{"compound": "TaP(11-20) surface", "space_group": "P-6m2, hexagonal", "system": "slab thickness = 11.6 Å", "method": "LDA", "calculated band gap [eV]": 0.0, "experiment": "bulk TaP (I41md): band gap 0 eV (metallic, no gap)"}
{"compound": "Fe4Ni(110) surface", "space_group": "I4/m, tetragonal", "system": "slab thickness = 13.3 Å", "method": "PBEsol", "work function [eV]": 4.2}
{"compound": "Al12P10SbAs", "space_group": "Amm2", "method": "GFN1-xTB (tight binding)", "shear modulus (Hill average) [GPa]": 32.60, "Young's modulus (Hill average) [GPa]": 82.27, "highest zone-centre vibration of the computed cell [cm⁻¹]": 419.7, "energy of mixing from Al6P5As and Al6P5Sb in the Pmm2 structure [meV/atom]": 0.007}
{"compound": "In3GaN4", "space_group": "P3m1, trigonal", "system": "neutral In-on-Ga antisite (InGa) (site 2 of 2), simulation box of 48 atoms", "method": "PBEsol", "calculated gap between filled and empty levels [eV]": 0.000}
{"compound": "SnS2(001) surface", "space_group": "Fd-3m, cubic", "system": "slab thickness = 10.4 Å", "method": "PBE+D3", "remark": "doubtful: it includes the strain energy of another functional's geometry", "surface energy [J/m2]": 0.5}
{"compound": "Al2CS(11-20) surface", "space_group": "R3m, rhombohedral", "system": "slab thickness = 10.2 Å", "method": "PBEsol", "surface energy [J/m2]": 1.2}
{"compound": "Al2SeS", "space_group": "R3m, rhombohedral", "system": "free-standing 2D crystal, 3-layer-thick film", "method": "PBEsol+D3", "cleavage energy [J/m2]": 0.3}
{"compound": "L10 PdPt", "space_group": "P4/mmm", "method": "r2SCAN", "volume [Å³/atom]": 15}